DFT results

BCoNi [Fmmm, #69], under biaxial strain of -3.6% in the (100) plane by PBEsol → volume 8.1 Å³ per atom
GeSi₃Sn₂ [Imm2, #44], under biaxial strain of +1.5% in the (001) plane by PBEsol → volume 25.3 Å³ per atom
CeB₆ (cerium hexaboride) [Pm-3m, #221] by PBE → volume 10.0 Å³ per atom [lab value: volume 10.12 Å³/atom (165 K, diffraction)]
Au₂Bi₄LaY [P4mm, #99] by MACE-MPA-0 (machine-learned potential) → volume 27.8 Å³ per atom
NbN (niobium(III) nitride) [P6₃mc, #186] by r2SCAN → volume 13.1 Å³ per atom [lab value: NbN (Fm-3m): volume 10.52 Å³/atom (diffraction)]
TiCo2Be [Fm-3m] by PET-OMat-S (machine-learned potential) → volume 10.9 Å³ per atom
Al₄Ge [R-3m, #166] by LDA → volume 24.6 Å³ per atom
zinc-blende titanium(IV) carbide [F-43m, #216] by LDA+SOC → volume 12.5 Å³ per atom [lab value: TiC (Fm-3m): volume 10.13 Å³/atom (diffraction)]
Ga2AlAs2Sb [Cm], -0.75% uniaxial strain along [001] by PET-OMAD-S+D3(BJ) (machine-learned potential) → volume 23.8 Å³ per atom
alpha-aluminum(III) oxide by PBE → volume 8.8 Å³ per atom [lab value: volume 8.50 Å³/atom (diffraction)]
CuPt-ordered In₀.₅Al₀.₅P by LDA → volume 22.6 Å³ per atom
IrO2 [P42/mnm] by PET-OMat-S (machine-learned potential) → volume 11.0 Å³ per atom [lab value: volume 10.68 Å³/atom (diffraction)]
Ag₁₃Mg₃ [P4mm, #99], under biaxial strain of -3% in the (001) plane by EAM (force field) → volume 17.7 Å³ per atom
Ge2N2O [Cmc21], +2% uniaxial strain along [010] by PBEsol → volume 14.2 Å³ per atom [lab value: unstrained Ge2N2O (Cmc21): volume 13.68 Å³/atom (diffraction)]
ordered ZrTeSe₀.₅S₀.₅ [P3m1, #156] by PBE+D3(BJ) → volume 25.9 Å³ per atom
K₆O₇Si₂ [P2₁/c, #14] by r2SCAN → volume 16.9 Å³ per atom [lab value: volume 17.05 Å³/atom (diffraction)]